First-principles data

Compound & Symmetry & System & Method & Remark & Result & observed \\
\hline
WTaS4 & Pm & - & r²SCAN+D3(BJ) & - & volume per atom 18.5 Å^3/atom & - \\
NbW2VS8 & Pmm2 & neutral missing S atom (Va_{S}) (site 3 of 4), calculated in a cell of 24 atoms & hybrid DFT (HSE06) & - & maximum local spin moment 1.227 μ_B & - \\
demicheleite-(I) (BiSI) & - & Se on the I site (SeI), on 1 of 8 sublattice sites & r²SCAN+D3(BJ) & - & substitution energy E_sub 1.80 eV & - \\
InSc3YN5 & Cm & neutral missing N atom (VN) (next to 1 In and 5 Sc), calculated in a cell of 30 atoms & DFT-LDA & - & mean outward NN displacement Δr around the defect 0.051 Å; largest host-atom relaxation distance 0.312 Å & - \\
TiNbO4 & Cmmm & (100) surface, 6.6 Å film & DFT (r2SCAN) & doubtful: it includes the strain energy of another functional's geometry & surface energy γ 0.62 J m-2 & - \\
BN & P-6m2 & 2D slab, layer count 4 & PBE0@PBE & - & calculated energy gap 6.37 eV & BN (P-6m2): optical gap 5.83 eV (film, 1 layer, UV-vis absorption) \\
orthorhombic tridymite (SiO2) & C222_1 & (110) slab, 4.4-Å-thick slab & HSEsol & - & ionization energy 9.72 eV & SiO2 (amorphous): ionisation energy 9.4 eV \\
ScMg2 & P6_3/mmc & neutral interstitial Ar (Ar_{i}), calculated in a cell of 24 atoms & DFT (PBEsol) & - & density of states within about 0.4 eV of the Fermi energy 0.941 states/eV per atom & - \\
VNb2N3 & Pmn2_1 & neutral missing N atom (Va_{N}) (next to 4 Nb and 2 V), vs. pure elements, 24 atoms/cell & DFT (PBE) & - & E_form 3.98 eV & - \\
zinc-blende ScN & - & (110) slab, 6.8-Å-thick slab & DFT (PBE) & doubtful: it includes the strain energy of another functional's geometry & surface energy γ 1.54 J m-2 & - \\
ordered Ge0.375Si0.625 & Amm2 & neutral Ge self-interstitial (Ge_{i}), 32-atom cell, Si-rich growth conditions & DFT (PBE) & doubtful: it includes the strain energy of another functional's geometry & E_form 3.95 eV & - \\
wurtzite AlN & P63mc & (10-10) surface, 8.1 Å film & PBEsol+D3(BJ) & - & calculated lowest direct band-gap energy E_dir 2.598 eV & bulk AlN (adamantine, P63mc): band gap 6.2 eV (300 K) \\